Simulation summary

With MACE-MPA-0 (machine-learned potential), we obtain for SnGe in F-43m an arithmetic mean of the Voigt and Reuss shear moduli of 19.15 GPa, an E_Hill of 51.19 GPa, an elastic modulus C11 of 69.75 GPa, an elastic modulus C12 of 43.33 GPa and an elastic modulus C44 of 24.56 GPa.
Calculations on HfZrMo2O8 in #21 with CHGNet 0.3.0 (machine-learned potential) yield an arithmetic mean of the Voigt and Reuss shear moduli of 28.30 GPa, an E_Hill of 78.81 GPa, a Poisson's ratio from the Hill-averaged bulk and shear moduli of 0.392, a speed of sound (longitudinal, polycrystalline) of 5.256 km s⁻¹, a polycrystalline transverse sound velocity of 2.213 km s⁻¹ and a Debye temperature Θ_D from the average sound velocity of 308.3 K.
As measured, CdSe (P63mc) has a shear modulus of 15.3 GPa and a Young's modulus of 42 GPa. Calculations on cadmium selenide (CdSe) in #194 with PET-OMAD-S (machine-learned potential) yield an arithmetic mean of the Voigt and Reuss shear moduli of 12.29 GPa, an E_Hill of 34.81 GPa, an elastic modulus C11 of 89.14 GPa, an elastic modulus C12 of 58.21 GPa, an elastic modulus C13 of 54.73 GPa and an elastic modulus C33 of 109.5 GPa.
Calculations on LiAg2Sn in Fm-3m (on the lattice of LiPd2Sn) with MACE-MPA-0 (machine-learned potential) yield an arithmetic mean of the Voigt and Reuss shear moduli of 26.23 GPa, an E_Hill of 74.01 GPa, an elastic modulus C11 of 146.3 GPa, an elastic modulus C12 of 134.6 GPa, an elastic modulus C44 of 62.06 GPa and a Poisson's ratio from the Hill-averaged bulk and shear moduli of 0.411.
When WSe2 (P63/mmc) is measured, the Young's modulus is 258.6 GPa (monolayer). With DFT (LDA), we obtain for 2H-tungsten diselenide in #194 an arithmetic mean of the Voigt and Reuss shear moduli of 48.51 GPa, an E_Hill of 116.1 GPa, an elastic modulus C11 of 208.7 GPa, an elastic modulus C12 of 40.92 GPa and an elastic modulus C13 of 16.78 GPa.
With PET-OMat-S (machine-learned potential), we obtain for Fe6PtMn in P4/mmm an arithmetic mean of the Voigt and Reuss shear moduli of 68.47 GPa, an E_Hill of 179.2 GPa, an elastic modulus C11 of 263.0 GPa, an elastic modulus C12 of 67.46 GPa, an elastic modulus C13 of 135.3 GPa and an elastic modulus C33 of 206.8 GPa.
Calculations on hexagonal potassium bismuthide in #194 with DFT (LDA) yield an arithmetic mean of the Voigt and Reuss shear moduli of 7.97 GPa, an E_Hill of 20.40 GPa, an elastic modulus C11 of 30.10 GPa, an elastic modulus C12 of 13.21 GPa, an elastic modulus C13 of 5.00 GPa and an elastic modulus C33 of 32.87 GPa.
With DFT-r2SCAN, we obtain for Co4SiGe3 in R3 an arithmetic mean of the Voigt and Reuss shear moduli of 95.12 GPa, an E_Hill of 244.5 GPa, an elastic modulus C11 of 323.6 GPa, an elastic modulus C12 of 130.1 GPa, an elastic modulus C13 of 115.8 GPa and an elastic modulus C33 of 335.5 GPa.
Calculations on CaMg2As2 in #164 with DFT-PBEsol yield an arithmetic mean of the Voigt and Reuss shear moduli of 38.04 GPa, an E_Hill of 92.23 GPa, an elastic modulus C11 of 107.6 GPa, an elastic modulus C12 of 35.73 GPa and an elastic modulus C13 of 27.37 GPa.
Calculations on SbNbC2 in P63mc with PET-MAD-S 1.6 (machine-learned potential) (remark: doubtful: it relaxed to a cell whose proportions differ from the given one's by over 8%) yield an arithmetic mean of the Voigt and Reuss shear moduli of 34.58 GPa, an E_Hill of 89.79 GPa, an elastic modulus C11 of 211.0 GPa, an elastic modulus C12 of 88.01 GPa, an elastic modulus C13 of 18.31 GPa and an elastic modulus C33 of 88.42 GPa.
Calculations on Zr2InBiTe2 in #115 with MACE-MPA-0 (machine-learned potential) yield an arithmetic mean of the Voigt and Reuss shear moduli of 38.11 GPa, an E_Hill of 99.27 GPa, an elastic modulus C11 of 111.4 GPa, an elastic modulus C12 of 83.74 GPa, an elastic modulus C13 of 50.82 GPa and an elastic modulus C33 of 161.4 GPa.
With SevenNet-0 (machine-learned potential), we obtain for HfCo2GeSi4 in #6 an arithmetic mean of the Voigt and Reuss shear moduli of 35.44 GPa, an E_Hill of 96.98 GPa, a Poisson's ratio from the Hill-averaged bulk and shear moduli of 0.368, a speed of sound (longitudinal, polycrystalline) of 5.040 km s⁻¹, a polycrystalline transverse sound velocity of 2.302 km s⁻¹ and a Debye temperature Θ_D from the average sound velocity of 313.6 K.
Calculations on SiGe7 in P-43m with DFT-PBE (remark: doubtful: the k-mesh, or the interpolation on it, may be too coarse) yield an arithmetic mean of the Voigt and Reuss shear moduli of 31.87 GPa, an E_Hill of 80.08 GPa, an elastic modulus C11 of 95.86 GPa, an elastic modulus C12 of 34.23 GPa, an elastic modulus C44 of 32.59 GPa and a Poisson's ratio from the Hill-averaged bulk and shear moduli of 0.256.
Experiment gives C (Fd-3m) a shear modulus of 535.7 GPa (295 K, Voigt-Reuss-Hill average of measured elastic constants), a Young's modulus of 1200 GPa (diamond, natural diamond), a C11 of 1040 GPa (diamond, single crystal, 298 K), a C12 of 125.2 GPa (cubic, 298 K) and a C44 of 577.4 GPa (diamond, single crystal, Brillouin scattering). Calculations on C in Fd-3m with DFT-r2SCAN yield an arithmetic mean of the Voigt and Reuss shear moduli of 548.6 GPa, an E_Hill of 1171 GPa, an elastic modulus C11 of 1112 GPa, an elastic modulus C12 of 120.2 GPa and an elastic modulus C44 of 586.8 GPa.
With CHGNet 0.3.0 (machine-learned potential), we obtain for CsCl-type HfRu an arithmetic mean of the Voigt and Reuss shear moduli of 20.27 GPa, an E_Hill of 58.87 GPa, an elastic modulus C11 of 230.8 GPa, an elastic modulus C12 of 194.2 GPa, an elastic modulus C44 of 21.71 GPa and a Poisson's ratio from the Hill-averaged bulk and shear moduli of 0.453.
Calculations on Cs2MoCdF6 in Fm-3m with MACE-MPA-0 (machine-learned potential) yield an arithmetic mean of the Voigt and Reuss shear moduli of 3.98 GPa, an E_Hill of 11.10 GPa, an elastic modulus C11 of 19.72 GPa, an elastic modulus C12 of 16.08 GPa, an elastic modulus C44 of 6.68 GPa and a Poisson's ratio from the Hill-averaged bulk and shear moduli of 0.393.
Calculations on Ti3WSi8 in #38 with PET-OMat-S (machine-learned potential) yield an arithmetic mean of the Voigt and Reuss shear moduli of 82.68 GPa, an E_Hill of 207.1 GPa, a Poisson's ratio from the Hill-averaged bulk and shear moduli of 0.253, a speed of sound (longitudinal, polycrystalline) of 6.840 km s⁻¹, a polycrystalline transverse sound velocity of 3.936 km s⁻¹ and a Debye temperature Θ_D from the average sound velocity of 535.9 K.
With DFT-r2SCAN, we obtain for Sn2Te3Se in #166 an arithmetic mean of the Voigt and Reuss shear moduli of 11.68 GPa, an E_Hill of 30.68 GPa, an elastic modulus C11 of 44.49 GPa, an elastic modulus C12 of 25.82 GPa, an elastic modulus C13 of 14.04 GPa and an elastic modulus C33 of 50.37 GPa.
With PET-OMAD-S (machine-learned potential), we obtain for Nb5MoN6 in #38 an arithmetic mean of the Voigt and Reuss shear moduli of 170.1 GPa and an E_Hill of 429.7 GPa.
Calculations on Pb3C2Ge in P3m1 with PET-OMAD-S (machine-learned potential) yield an arithmetic mean of the Voigt and Reuss shear moduli of 20.15 GPa, an E_Hill of 54.40 GPa, an elastic modulus C11 of 92.09 GPa, an elastic modulus C12 of 44.64 GPa, an elastic modulus C13 of 40.46 GPa and an elastic modulus C33 of 108.7 GPa.
As measured, Si3N4 (phase not stated) has a shear modulus of 126 GPa. As measured, Si3N4 (β, P63/m) has a Young's modulus of 300 GPa (ceramic). Calculations on willemite-II silicon nitride with SevenNet-l3i5 (machine-learned potential) yield an arithmetic mean of the Voigt and Reuss shear moduli of 150.8 GPa, an E_Hill of 376.9 GPa, an elastic modulus C11 of 374.5 GPa, an elastic modulus C12 of 189.6 GPa and an elastic modulus C44 of 209.3 GPa.
With MACE-MPA-0 (machine-learned potential), we obtain for SnCSi2O8 in #5 an arithmetic mean of the Voigt and Reuss shear moduli of 30.25 GPa and an E_Hill of 69.56 GPa.
With MACE-MPA-0 (machine-learned potential), we obtain for In4As3P in #215 an arithmetic mean of the Voigt and Reuss shear moduli of 22.52 GPa, an E_Hill of 59.68 GPa, an elastic modulus C11 of 74.26 GPa, an elastic modulus C12 of 48.07 GPa, an elastic modulus C44 of 32.38 GPa and a Poisson's ratio from the Hill-averaged bulk and shear moduli of 0.325.
Calculations on AlBa2NbO6 in #123 with DFT-r2SCAN yield an arithmetic mean of the Voigt and Reuss shear moduli of 112.7 GPa, an E_Hill of 277.0 GPa, an elastic modulus C11 of 321.1 GPa, an elastic modulus C12 of 110.0 GPa and an elastic modulus C13 of 110.0 GPa.
Calculations on Ga2Al2N3P in Pm with PET-MAD-S 1.6 (machine-learned potential) yield an arithmetic mean of the Voigt and Reuss shear moduli of 87.29 GPa and an E_Hill of 221.6 GPa.
Calculations on Sn2GeS3 in P-3m1 with AM05 yield an arithmetic mean of the Voigt and Reuss shear moduli of 37.44 GPa, an E_Hill of 93.42 GPa, an elastic modulus C11 of 108.5 GPa, an elastic modulus C12 of 28.00 GPa, an elastic modulus C13 of 47.19 GPa and an elastic modulus C33 of 93.66 GPa.
When In (I4/mmm) is measured, the shear modulus is 3.63 GPa (A6 (tetragonal)), the Poisson's ratio is 0.45 (polycrystal, ultrasonic pulse-echo), the longitudinal speed of sound is 2.56 km/s (polycrystal, 293 K), the transverse speed of sound is 0.74 km/s (293 K) and the Debye temperature is 108 K (low-temperature value). Calculations on body-centered tetragonal indium with DFT-PBEsol (remark: doubtful) yield an arithmetic mean of the Voigt and Reuss shear moduli of 4.54 GPa, a Poisson's ratio from the Hill-averaged bulk and shear moduli of 0.451, a speed of sound (longitudinal, polycrystalline) of 2.604 km s⁻¹, a polycrystalline transverse sound velocity of 0.780 km s⁻¹ and a Debye temperature Θ_D from the average sound velocity of 89.86 K.
With PET-OMat-S (machine-learned potential), we obtain for BaPtBi in #198 an arithmetic mean of the Voigt and Reuss shear moduli of 10.18 GPa, an E_Hill of 28.48 GPa, an elastic modulus C11 of 60.25 GPa, an elastic modulus C12 of 40.34 GPa, an elastic modulus C44 of 10.34 GPa and a Poisson's ratio from the Hill-averaged bulk and shear moduli of 0.399.
With MEAM (force field), we obtain for Mn5Fe3 in #139 an arithmetic mean of the Voigt and Reuss shear moduli of 45.26 GPa, an E_Hill of 123.4 GPa, an elastic modulus C11 of 227.2 GPa, an elastic modulus C12 of 90.52 GPa, an elastic modulus C13 of 133.2 GPa and an elastic modulus C33 of 182.0 GPa.
Calculations on Al4Nb3C6 in #166 with PET-OMat-S (machine-learned potential) yield an arithmetic mean of the Voigt and Reuss shear moduli of 127.5 GPa, an E_Hill of 317.6 GPa, an elastic modulus C11 of 380.1 GPa, an elastic modulus C12 of 143.7 GPa, an elastic modulus C13 of 112.5 GPa and an elastic modulus C33 of 376.1 GPa.
Calculations on Ti2Zr3Al in #155 with PET-OMat-S (machine-learned potential) yield an arithmetic mean of the Voigt and Reuss shear moduli of 37.67 GPa, an E_Hill of 99.35 GPa, an elastic modulus C11 of 131.6 GPa, an elastic modulus C12 of 64.18 GPa, an elastic modulus C13 of 65.71 GPa and an elastic modulus C33 of 175.1 GPa.
Calculations on Ta3AlC in #221 with SevenNet-l3i5 (machine-learned potential) yield an arithmetic mean of the Voigt and Reuss shear moduli of 73.87 GPa, an E_Hill of 201.5 GPa, an elastic modulus C11 of 453.1 GPa, an elastic modulus C12 of 143.2 GPa, an elastic modulus C44 of 42.71 GPa and a Poisson's ratio from the Hill-averaged bulk and shear moduli of 0.364.